## AlAgMg2S4 (Aem2, No. 39)
PET-MAD-S 1.6 (machine-learned potential) results
shear sound speed (polycrystalline): 2.586 km s⁻¹
elastic-constant Debye temperature TD: 309.0 K

## Fe2Al3Ga (C2)
r2SCAN results
shear sound speed (polycrystalline): 4.069 km s⁻¹
elastic-constant Debye temperature TD: 579.3 K

## Ir2Cu2Ag2Ni (P1, No. 1), 68% unlike-species pairs, P1 ordering
MACE-MPA-0 (machine-learned potential) results
shear sound speed (polycrystalline): 1.894 km s⁻¹
elastic-constant Debye temperature TD: 262.1 K

## InAgTe2 (P21, No. 4)
SevenNet-l3i5 (machine-learned potential) results
shear sound speed (polycrystalline): 1.356 km s⁻¹
elastic-constant Debye temperature TD: 138.8 K
observed: InAgTe2 (I-42d): transverse speed of sound 1.504 km/s (polycrystal, 295 K, ultrasonic pulse-echo); InAgTe2 (chalcopyrite, I-42d): Debye temperature 156 K (calorimetric, 0 K value, low-temperature specific heat)

## HgZn2MgSe4 (Aem2, No. 39)
PET-OMAD-S (machine-learned potential) results
shear sound speed (polycrystalline): 1.859 km s⁻¹
elastic-constant Debye temperature TD: 213.3 K

## Pt3CoCa2 (C2/m, No. 12)
PBEsol results
shear sound speed (polycrystalline): 2.392 km s⁻¹
elastic-constant Debye temperature TD: 306.9 K

## ZnAg2Ti4Mg (R-3m, No. 166)
r2SCAN results
shear sound speed (polycrystalline): 2.108 km s⁻¹
elastic-constant Debye temperature TD: 274.1 K

## Au5Mo (P-62m, No. 189)
r2SCAN results
shear sound speed (polycrystalline): 1.579 km s⁻¹
elastic-constant Debye temperature TD: 205.5 K

## Co5Ti3 (P4/mmm, No. 123)
r2SCAN results
shear sound speed (polycrystalline): 3.625 km s⁻¹
elastic-constant Debye temperature TD: 513.1 K

## HgCd3S2Te2 (Pmm2, No. 25)
r2SCAN results
shear sound speed (polycrystalline): 1.558 km s⁻¹
elastic-constant Debye temperature TD: 167.9 K

## Ga2Si2O7 (C2/m, No. 12)
r2SCAN results
shear sound speed (polycrystalline): 3.044 km s⁻¹
elastic-constant Debye temperature TD: 469.7 K

## Ti2TaC (Cmmm, No. 65)
PBEsol results
shear sound speed (polycrystalline): 2.704 km s⁻¹
elastic-constant Debye temperature TD: 374.0 K

## UNi6Ge6 (P6/mmm)
PBEsol results
shear sound speed (polycrystalline): 2.372 km s⁻¹
elastic-constant Debye temperature TD: 332.6 K

## Rh4MoAl5 (P4/mmm, No. 123)
r2SCAN results
shear sound speed (polycrystalline): 3.589 km s⁻¹
elastic-constant Debye temperature TD: 499.5 K

## TlKGe2H6 (Pm, No. 6)
r2SCAN results
shear sound speed (polycrystalline): 1.167 km s⁻¹
elastic-constant Debye temperature TD: 150.7 K

## Mo7Co (R-3m)
PBEsol results
remark: not the ground state
shear sound speed (polycrystalline): 3.151 km s⁻¹
elastic-constant Debye temperature TD: 428.5 K

## Mn2N (P-31m, No. 162)
r2SCAN results
shear sound speed (polycrystalline): 4.155 km s⁻¹
elastic-constant Debye temperature TD: 639.6 K

## TiS2 (Pa-3)
r²SCAN+D3(BJ) results
shear sound speed (polycrystalline): 3.621 km s⁻¹
elastic-constant Debye temperature TD: 463.4 K
observed: TiS2 (P-3m1): Debye temperature 234 K (powder, calorimetric, from T^3 term, counting one atom per formula unit, low-temperature heat capacity)

## GaCr7 (I4/mmm, No. 139)
PBEsol results
remark: doubtful
shear sound speed (polycrystalline): 3.833 km s⁻¹
elastic-constant Debye temperature TD: 554.1 K

## AlZnMg6 (Cmmm, No. 65), chemically ordered, Cmmm
MACE-MPA-0 (machine-learned potential) results
shear sound speed (polycrystalline): 2.936 km s⁻¹
elastic-constant Debye temperature TD: 355.6 K

## B4P3Sb (Amm2, No. 38)
GFN1-xTB (tight binding) results
shear sound speed (polycrystalline): 5.284 km s⁻¹
elastic-constant Debye temperature TD: 736.2 K

## MgBeZn2Se4 (Ama2)
MACE-MPA-0 (machine-learned potential) results
shear sound speed (polycrystalline): 2.485 km s⁻¹
elastic-constant Debye temperature TD: 291.3 K

## Cu6PtCo (P-6m2, No. 187)
r2SCAN results
shear sound speed (polycrystalline): 2.168 km s⁻¹
elastic-constant Debye temperature TD: 317.1 K

## AgRh6Cr (P4/mmm, No. 123)
r2SCAN results
shear sound speed (polycrystalline): 3.175 km s⁻¹
elastic-constant Debye temperature TD: 437.0 K